DFT results

YSc2Ga3N6 (P3m1)
functional: PET-OMAD-S (machine-learned potential)
formation energy: -1.03 eV per atom

SrCaRu2O6 (I-42m)
functional: DFT-r2SCAN
remark: doubtful: it includes the strain energy of another functional's geometry
formation energy: -2.06 eV per atom

ordered Sn2.25Ge0.75O4 (C222)
functional: SCAN
remark: doubtful: it includes the strain energy of another functional's geometry
formation energy: -1.59 eV per atom

Ni2MnIn (Fm-3m)
functional: DFT-PBE
formation energy: -0.09 eV per atom
expt.: formation enthalpy = -97.99 kJ/mol (298 K, direct reaction calorimetry)

Heusler MnFe2Al
functional: DFT-r2SCAN
remark: not the ground state; doubtful: it includes the strain energy of another functional's geometry
formation energy: 0.04 eV per atom

InAlO3 (C2/m)
functional: SevenNet-0 (machine-learned potential)
formation energy: -2.21 eV per atom

SnSi5C6 (P3m1)
functional: MACE-MPA-0 (machine-learned potential)
formation energy: -0.03 eV per atom

MnZnSe2 (P-3m1)
functional: optB88-vdW
formation energy: -0.43 eV per atom

CuRhAs (P-62m)
functional: WC
remark: doubtful: it includes the strain energy of another functional's geometry
formation energy: -0.16 eV per atom

Ga2Al3N4As (Imm2)
functional: MS2
formation energy: -0.75 eV per atom

Ba3SrRu2O9 (P-3m1)
functional: SevenNet-0 (machine-learned potential)
formation energy: -2.04 eV per atom

SnGe4STe4 (R3m)
functional: r²SCAN+rVV10
remark: doubtful: it includes the strain energy of another functional's geometry
formation energy: -0.13 eV per atom

Ba3Mg2ZnB3O9F3 (R3)
functional: DFT-PBE
formation energy: -2.83 eV per atom

HfSi3O8 (P2/m)
functional: RPBE
remark: doubtful: it includes the strain energy of another functional's geometry
formation energy: -2.38 eV per atom

MgMnSeTe (Pm)
functional: DFT-PBE
remark: doubtful: it includes the strain energy of another functional's geometry
formation energy: -0.64 eV per atom

AlBN2 (P3m1)
functional: DFT (LDA)
remark: doubtful: it includes the strain energy of another functional's geometry
formation energy: -1.30 eV per atom